- Cs2AuF in Cmcm: G0W0 with spin-orbit coupling calculated band gap 3.0 eV
- CsUVO6 in P21/c: r2SCAN+rVV10 volume per atom 17 Å^3/atom [lab value: volume 17.31 Å³/atom (diffraction)]
- 2H-copper scandium oxide in P63/mmc: r2SCAN, of the electrons alone, at long wavelengths index of refraction (n) 2.346, refractive index anisotropy (Δn) 0.189
- CsSnBr3 in I4/mcm: r2SCAN+rVV10 (remark: without LO-TO splitting) highest Γ-point phonon frequency 157 1/cm
- K3LiAu2P2 in C2/m: r2SCAN+rVV10 magnetization M 0.0 μB per atom
- K2Ni3As3 in P-6m2: r2SCAN+rVV10, from the Fermi surface mean plasma energy ħω_p 2.94 eV
- dysprosium oxide telluride (Dy2O2Te) in I4/mmm: HSE06 (remark: 4f levels left out) calculated min. direct gap 3.00 eV
- plumbous oxide (PbO) in P21/c: DD-r2SCANH with spin-orbit coupling DD-r²SCANH E_g(min. direct) − E_g(fundamental) 0.14 eV
- Rh3Sn4 in I41/a: r2SCAN magnetization M 0.0 μB per atom
- Cs6HgTe4 in P63mc: r2SCAN+rVV10 volume per atom 49 Å^3/atom
- KAgSe in P4/nmm: r2SCAN+rVV10 volumetric mass density 4.93 g/cc, decomposition energy ΔE_d (compound minus competing phases) 8 meV/atom, cohesive energy of the solid 3.06 eV/atom [lab value: density 4.84 g/cm³ (PbFCl type, X-ray density, X-ray diffraction)]
- KSbTe2 in P63/mmc: r2SCAN+rVV10 static dielectric constant 47
- Cu3Tl2In2Ga8 in I4/mmm: PBEsol magnetization M 0.0 μB per atom
- barium chlorobromide (BaBrCl) in F-43m: r2SCAN+rVV10 minimum optical phonon frequency at q = 0 113 1/cm, maximum zone-center phonon frequency with LO-TO splitting 182 1/cm, average polar-mode frequency ⟨ω⟩ 115 1/cm
- TaReP in Pnma, wavelength: 633, thickness: 10: PBEsol chroma 3, α_sol (flat surface) 42 %, T_vis (daylight, 10 nm thick film) 21 %, energy width of the hyperbolic regime 0.00 eV, variation of reflectance R with polarisation at 633 nm 4 points
- CuI in P-3m1: HSE06 calculated band gap 3.0 eV [lab value: CuI (γ, zincblende, F-43m): band gap 3.12 eV (direct)]
- CuHgSBr in Pmma: r2SCAN+D4 minimum splitting between the top two valence bands near the VBM 0.00 eV, hole effective mass in the lightest direction 0.42 m0, maximum eigenvalue of the hole effective-mass tensor 12.8 m0, energy separation between the highest and second-highest valence bands at the VBM k-point 0.10 eV, limited DOS effective mass of electrons 0.32 m0
- vanadyl arsenate (VO(AsO4)) in P4/n: HSE06 calculated min. direct gap 3.91 eV
- NaAlF4 in Cmcm: r2SCAN+rVV10 volumetric mass density 2.99 g/cc, decomposition energy ΔE_d (compound minus competing phases) 7 meV/atom, cohesive energy of the solid 5.04 eV/atom
- TlGaSe2 in I4/mcm: HSE06 calculated min. direct gap 1.03 eV
- Ti2H5 in R-3m: PBEsol E_f -0.5 eV/atom
- Li6BeGeSi in P-6m2: r2SCAN E_f -0.2 eV/atom
- Ba3B2C4N4 in C2/m: r2SCAN+rVV10 volume per atom 19 Å^3/atom
- AgZn2GaTe4 in I-4: r2SCAN ion-clamped dielectric constant (r²SCAN) 8.97
- Ba2AcAu3Si3 in P3m1: r2SCAN+rVV10 magnetization M 0.0 μB per atom
- LaIBr2 in P21/m: a learned potential, harmonic, on a structure that the potential relaxed and DFT didn't MLIP-predicted lowest ω_opt(Γ) (< 0 if imaginary) 68 1/cm, highest Γ-point phonon frequency without LO-TO splitting (machine-learning potential) 155 1/cm, lowest vibrational wavenumber among modes that double the unit cell (machine-learned force field, negative when imaginary) 24 1/cm, frequency of the most unstable phonon mode with a machine-learned interatomic potential (negative, or 0 if all modes are stable) 0 1/cm, MLIP maximum phonon frequency 180 1/cm, average vibrational frequency calculated with a machine-learned force field 105 1/cm
- Ag3AuSe2 in I4132: HSE06 calculated min. direct gap 0.96 eV, calculated band gap with SOC 0.98 eV [lab value: band gap 0.9 eV (powder, diffuse reflectance)]
- PbBi2Po2 in P-3m1: r2SCAN+rVV10 volumetric mass density 9.58 g/cc, decomposition energy ΔE_d (compound minus competing phases) 9 meV/atom, cohesive energy of the solid 2.80 eV/atom, density of states at the Fermi level 0.03 per eV per atom
- YMgSnH in P-6m2: r2SCAN volumetric mass density 5.02 g/cc, decomposition energy ΔE_d (compound minus competing phases) 133 meV/atom, cohesive energy of the solid 3.34 eV/atom
- YNi2Si2 in I4/mmm: r2SCAN transport spin polarization (negative if minority spins dominate) 0.0 %
- NdReOsB2 in Fdd2: r2SCAN (remark: 4f moments left out) magnetization M 0.0 μB per atom
- K2AgAs in Cmcm: r2SCAN, of the electrons alone, at long wavelengths refractive index anisotropy (Δn) 0.573, index of refraction (n) 2.504